Computed values

We ran PET-OMat-S (machine-learned potential) on In2Bi [P6/mmm, hexagonal] and found that its volume per atom is 30.3 Å^3/atom. We ran DFT-PBE on Ta2GaC MAX phase [P63/mmc, hexagonal] (under uniaxial strain of +1% in the [0001] direction) and found that its volume per atom is 14.4 Å^3/atom. When MnFePt3Ni3 [P-4m2, tetragonal] (under biaxial strain of -3% in the (001) plane) is calculated with DFT-r2SCAN, the volume per atom is 12.7 Å^3/atom. Experimentally, unstrained K2NaGaP2 (Ibam) has a volume of 25.56 Å³/atom (diffraction). When K2NaGaP2 [Ibam] (+1.5% uniaxial strain along [010]) is calculated with PBE+D4, the volume per atom is 25.4 Å^3/atom. We ran DFT-PBEsol on Zr3Mo2AlN6 [P3m1] (+1.5% uniaxial strain along [0001]) and found that its volume per atom is 10.8 Å^3/atom. When CoAgCuAl [I-4m2, tetragonal] (under biaxial strain of +2% in the (001) plane) is calculated with DFT-PBEsol, the volume per atom is 13.1 Å^3/atom. As measured, Cu (Fm-3m) has a volume of 11.83 Å³/atom (diffraction). We ran DFT-PBE on hcp Cu [P63/mmc] and found that its volume per atom is 12.0 Å^3/atom. When GeSi4C5 [R3m, rhombohedral] is calculated with GFN1-xTB (tight binding), the volume per atom is 11.7 Å^3/atom.